With DFT (PBE), we obtain for 3C-SiC (space group F-43m) (+2% biaxial strain in the (001) plane) an energy relative to the unstrained cell of 10.88 meV/atom and a mean in-plane stress, positive in tension of 8.120 GPa.
With WC, we obtain for tetragonal Ba3ZrTi2O9 (barium zirconium titanium oxide) (space group P4/mmm, no. 123) (-3.6% (001) biaxial strain) a mean electron mass of 0.56 electron masses.
With DFT (LDA), we obtain for Al2TaCo3 (space group Cm) a density of states within about 0.4 eV of the Fermi level of 1.001 states/eV per atom and a largest spin moment on one atom of 0.000 μB.
With DFT (PBE), we obtain for monoclinic Ge5C3 (space group Cm, no. 8) (+3% (001) biaxial strain) a density of states within about 0.2 eV of the Fermi level of 0.114 states/eV per atom.
With PET-OMat-S (machine-learned potential), we obtain for rhombohedral perovskite lanthanum aluminate (+1.6% (0001) biaxial strain) an energy relative to the unstrained cell of 7.073 meV/atom and a mean in-plane stress, positive in tension of 6.194 GPa.
With DFT (PBEsol), we obtain for tetragonal intermetallic FePt2Co (space group P4/mmm, no. 123) a volume of 13.2 Å³ per atom.
With DFT (r2SCAN), we obtain for tetragonal CsNaPdI2Br4 (space group I-4m2, no. 119) (P = 3 GPa) a change in volume of -12.05 %.
With DFT (PBEsol), we obtain for rhombohedral CaCr4S8 (calcium chromium sulfide) (space group R-3m, no. 166) (FM) an energy of formation of -0.88 eV per atom.
Calculations on Al3AsSb2 (space group I-4m2) with PBE0 yield a calculated band gap of 2.27 eV.
Calculations on tetragonal cadmium chloride (CdCl2) (space group P-4m2, no. 115) with PET-MAD-S 1.6+D3(BJ) (machine-learned potential) yield a volume of 27.8 Å³ per atom. As measured, CdCl2 (R-3m) has a volume of 24.94 Å³/atom (diffraction).
Calculations on orthorhombic ZrNiGe (zirconium nickel germanide) (space group Pnma, no. 62) with DFT (PBE) yield a volume of 15.8 Å³ per atom.
With vdW-DF2, we obtain for a free-standing 2D crystal of MnBi2Te4 (manganese bismuth telluride) an ionization potential of 5.20 eV.
With revPBE, we obtain for cubic Pb2AlBiO6 (lead aluminum bismuth oxide) (space group Fm-3m, no. 225) (P = 6 GPa) a calculated band gap of 0.53 eV.
With DFT (LDA), we obtain for CaTaCo5Ni5 (space group Cmm2) a density of states within about 0.4 eV of the Fermi level of 1.307 states/eV per atom, a spin polarisation near the Fermi level of -42.53 % and a largest spin moment on one atom of 1.451 μB.
Calculations on trigonal ordered GaSe0.75S0.25 (space group P3m1, no. 156) (-4.5% (0001) biaxial strain) with DFT (LDA) yield a mean electron mass of 0.45 electron masses.
With PBE+D3(BJ), we obtain for Hf2Zr2Se5Te3 (space group Pm) (-1.2% biaxial strain in the (100) plane) a density of states within about 0.4 eV of the Fermi level of 0.240 states/eV per atom, an energy relative to the unstrained cell of 1.992 meV/atom and a mean in-plane stress, positive in tension of -0.985 GPa.
Calculations on monoclinic ZrNbMo2N4 (zirconium niobium molybdenum nitride) (space group P2/m, no. 10) with DFT (PBEsol) (remark: without LO-TO splitting) yield a top optical phonon of 608 cm⁻¹.
With r2SCAN+rVV10, we obtain for monoclinic TiGeSi (space group P2, no. 3) a density of states within about 0.4 eV of the Fermi level of 0.340 states/eV per atom.
With DFT (r2SCAN), we obtain for monoclinic RuCo2NiSi8 (ruthenium cobalt nickel silicide) (space group C2/m, no. 12) (+1% (100) biaxial strain) a volume of 13.3 Å³ per atom.
Calculations on Mo3AlC2 MAX phase (-2.4% (0001) biaxial strain) with DFT (r2SCAN) yield a strain normal to the (0001) plane of 2.189 %.
Calculations on hexagonal AlVN2H (space group P-6m2, no. 187) (+2% (0001) biaxial strain) with DFT (PBEsol) yield a volume of 9.1 Å³ per atom.
Calculations on trigonal cadmium germanium nitride (CdGeN2) (space group P3m1, no. 156) (+2% (0001) biaxial strain) with DFT (PBE) yield a density of states within about 0.2 eV of the Fermi level of 0.158 states/eV per atom, a mean Fermi velocity of 1.763 10⁵ m/s, an energy relative to the unstrained cell of 6.303 meV/atom and a mean in-plane stress, positive in tension of 3.782 GPa.
Calculations on orthorhombic ordered MoSe1.5Te0.5 (space group Pmn2_1, no. 31) with PBE+D3(BJ) yield a volume of 20.9 Å³ per atom.
Calculations on orthorhombic FeCoPd2B2 (iron cobalt palladium boride) (space group Fmm2, no. 42) (with the lattice vectors of FeCoNi2B2) with DFT (PBEsol) yield a density of states within about 0.2 eV of the Fermi level of 0.817 states/eV per atom, a spin polarisation near the Fermi level of -36.02 % and a largest spin moment on one atom of 1.463 μB.
Calculations on tetragonal intermetallic MoPt (space group P4/mmm, no. 123) with EAM (force field) (remark: without LO-TO splitting) yield a top optical phonon of 175 cm⁻¹.
With revPBE+D3(BJ), we obtain for 2H-copper indium oxide (space group P6_3/mmc, no. 194) (remark: without LO-TO splitting) a top optical phonon of 696 cm⁻¹. In the lab, CuInO2 (3-layer polytype, R-3m) shows a highest zone-centre phonon of 678 cm⁻¹ (powder, Raman).
Calculations on orthorhombic TaTi3Si4 (tantalum titanium silicide) (space group Pmmm, no. 47) with TPSS (remark: doubtful: it includes the strain energy of another functional's geometry) yield an energy of formation of -0.51 eV per atom.
With PBE+D3(BJ), we obtain for TaW2MoS8 (space group P3m1) (-1.5% uniaxial strain along [1-100]) a volume of 17.5 Å³ per atom.
With DFT (LDA), we obtain for ZrSi (space group Cmmm) a density of states within about 0.2 eV of the Fermi level of 0.460 states/eV per atom and a mean Fermi velocity of 4.875 10⁵ m/s.
Calculations on WZ indium phosphide (-2% (0001) biaxial strain) with GFN1-xTB (tight binding) (remark: without LO-TO splitting) yield a top optical phonon of 351 cm⁻¹. In the lab, unstrained InP (zinc blende, F-43m) shows a highest zone-centre phonon of 302 cm⁻¹ (confocal micro-Raman).
With r2SCAN+rVV10, we obtain for triclinic TaVMoO8 (tantalum vanadium molybdenum oxide) (space group P1, no. 1) (remark: doubtful: the cell isn't fully relaxed) a volume of 13.2 Å³ per atom.
With DFT (PBEsol), we obtain for orthorhombic PdCo2Si6 (palladium cobalt silicide) (space group Immm, no. 71) a volume of 13.5 Å³ per atom.